Calculated properties

L12 Ti3Al (space group #221) | DFT-r2SCAN | volume 16.6 Å³ per atom; vs experimental value: Ti3Al (P63/mmc): volume = 16.72 Å³/atom (300 K, diffraction)
Mn2Pd3Pt (space group #65) | DFT-r2SCAN | volume 14.9 Å³ per atom
BiIn2Se4I (space group #62) | r²SCAN+rVV10 | volume 29.6 Å³ per atom
NbRu4Ga3 (space group #47) | DFT-r2SCAN | volume 14.1 Å³ per atom
PtAuZn (space group #38) | DFT-r2SCAN | volume 15.4 Å³ per atom
CaSb2O4 (space group P42/mbc) | DFT-r2SCAN | volume 18.7 Å³ per atom
CsRbEu2Sb2 (space group #99) | r²SCAN+rVV10 | volume 44.1 Å³ per atom
RbCdRuCl6 (space group C2) | r²SCAN+rVV10 | volume 28.9 Å³ per atom
Sr4N2Te (space group #63) | r²SCAN+rVV10 | volume 25.4 Å³ per atom
Mo2Ni6Rh (space group #12) | DFT-r2SCAN | volume 11.8 Å³ per atom
C15 LaPt2 | DFT-r2SCAN | volume 19.9 Å³ per atom; vs experimental value: volume = 19.43 Å³/atom (diffraction)
Co3(C4O4)2(OH)2 (space group #12) | DFT-r2SCAN | volume 14.2 Å³ per atom
RbZn4AsP2 (space group #123) | DFT-r2SCAN | volume 21.3 Å³ per atom
Y6Pt2Se3S (space group C2/m) | DFT-r2SCAN | volume 24.2 Å³ per atom
ZrNi4Zn3 (space group #51) | DFT-r2SCAN | volume 12.8 Å³ per atom
Cu3Zn4 (space group #176) | DFT-r2SCAN | volume 12.7 Å³ per atom